Formula  Symmetry  System  Method  Remark  Result  experiment
triclinic C4H24Cl2N8NiO8Se4  P-1  -  r2SCAN+rVV10  -  net magnetic moment μ 0.04 μ_B/atom  -
monoclinic FeCo4Ni8  C2/m  at 8 GPa  DFT-r2SCAN  -  near-Fermi-level density of states (DOS, window half-width ≈ 0.4 eV) 0.860 states/eV per atom; spin polarization ratio near the Fermi energy -67.71 %; largest on-site spin moment 2.974 Bohr magnetons  -
CaHfCl6  R-3  -  PET-OMat-S (machine-learned potential)  -  average volume per atom 28.6 Å³ per atom  -
monoclinic C2H9N4O4Bi  Cc  -  r2SCAN+D3(BJ)  -  hole effective mass mh* harmonically averaged over directions 3.143 m_0  -
CrFeIr2  Pmmm  -  rSCAN  -  near-Fermi-level density of states (DOS, window half-width ≈ 0.2 eV) 0.847 states/eV per atom; average band velocity magnitude at EF 3.643 10⁵ m/s; spin polarization ratio near the Fermi energy -2.89 %; largest on-site spin moment 3.201 Bohr magnetons  -
tetragonal Sn2Cd2SeTe3  I4/mmm  with the lattice vectors of Sn2Ge2SeTe3  DFT-PBEsol  -  near-Fermi-level density of states (DOS, window half-width ≈ 0.2 eV) 0.248 states/eV per atom  -
trigonal Zr2SnS2Se4  P3m1  -  MS-PBEl  doubtful: it includes the strain energy of another functional's geometry  formation energy per atom -1.05 eV/atom  -
tetragonal FeNi2Ga  P4/mmm  at 5 GPa  mTASK  -  net magnetic moment μ 0.95 μ_B/atom  FeNi2Ga (orthorhombic martensite) at ambient pressure: saturation moment per atom 0.792 μB (5 K)
In3Al2P5  R3m  -  DFT-HSE06  -  calculated minimum direct band gap 2.168 eV; median energy of optical transitions 5.130 eV  In3Al2P5 (alloy, P63mc): band gap 2.23 eV (nanostructure, 300 K, photoluminescence)
Bi2O3  P-421c  +1% biaxial strain in the (001) plane  WC  -  conduction-band effective mass 0.45 m_0  -
tetragonal Sn2ZrPbO6  P4mm  at 7.5 GPa  MACE-MPA-0+D3(BJ) (machine-learned potential)  -  average volume per atom 13.7 Å³ per atom  -
Ru9Co  P-6m2  -  BEEF-vdW  -  net magnetic moment μ 0.15 μ_B/atom  -
CV2  Pbcn  -  DFT-r2SCAN  -  index of refraction at 589 nm 3.673; index of refraction at 193 nm 2.048; k at 193 nm 2.827  -
tetragonal V2Pd3  I4/mmm  -  PET-MAD-S 1.6 (machine-learned potential)  -  formation energy per atom -0.22 eV/atom  -
monoclinic Ca2Ti2SnO8  C2/m  +3% [001] uniaxial strain  rigid-ion Morse (force field)  -  average volume per atom 13.3 Å³ per atom  -
rhombohedral BaMgSeSO8  R3  at 2.5 GPa  DFT-HSE06  -  calculated E_gap 6.56 eV  -